Computed values

With r²SCAN+D3(BJ)-ATM, we obtain for a neutral In vacancy in Sc6In2N (Fm-3m) (36-atom cell, from the pure elements) a formation energy of 4.17 eV.
Calculations on a (0001)-cut slab of intermetallic Mn2Ga2Sn (thickness ≈ 15 Å, indices referred to the ordered cell, Pb substituted for the outermost Ga) with r2SCAN yield a work function of 3.97 eV.
Calculations on V_Cd⁰ in pyrite-type CdSe2 (Pa-3, cubic) (24-atom simulation cell) with r2SCAN yield a mean outward shift of the defect site's first shell of neighbours of -0.040 Å and a largest shift of a host atom of 0.069 Å.
Calculations on Cl substituting for Ga in Ga2Te5 (I4/m) (1 in 8) with N12 yield a calculated widest gap near the Fermi level of 0.346 eV and a calculated gap between filled and empty levels of 0.000 eV. Experiment gives Ga2Te5 (I4/m) a smallest direct gap of 1.36 eV (film, optical absorption corrected for scattering).
Calculations on V_H⁰ in monoclinic caustic soda (24 atoms per supercell, pure elements as reference) with WC (remark: doubtful: it includes the strain energy of another functional's geometry) yield a formation energy of 2.89 eV.
With HSE06, we obtain for a (110)-cut slab of intermetallic Hf2Au3Cu (approx. thickness 7 Å, Hg instead of the outermost Au) a density of states within about 0.2 eV of the Fermi level of 0.234 states/eV per atom.
Calculations on the (010) surface of AuAg3 (Cmcm) (9.9 Å film) with SevenNet-l3i5 (machine-learned potential) yield a surface energy of 0.67 J/m².
Calculations on cubic intermetallic FeIr3 (Pm-3m, cubic) with PBEsol+DMFT yield a largest lasting moment of a d shell in the paramagnet of 0.780 μB and a largest instantaneous moment of a d shell of 2.010 μB.
Calculations on V_Zr⁰ in full-Heusler ZrFe2Si (32-atom simulation cell) with LDA yield a net spin moment of the cell of 20 μB and a largest spin moment on one atom of 2.224 μB.
With PBEsol, we obtain for monoclinic NaO2Cl (C2/c, monoclinic) a formation energy of -0.71 eV per atom. Experiment gives it a formation enthalpy of -72.65 kcal/mol (298 K).
With SCAN+rVV10, we obtain for a (11-20)-cut slab of intermetallic CaCu2Al (approx. thickness 10 Å, Si instead of the outermost Al) a work function of 3.71 eV.
Calculations on the (100) surface of orthorhombic intermetallic Rh2Pt (Pnma, orthorhombic) (thickness t = 5.4 Å) with HSE06 yield a density of states within about 0.2 eV of the Fermi level of 1.232 states/eV per atom.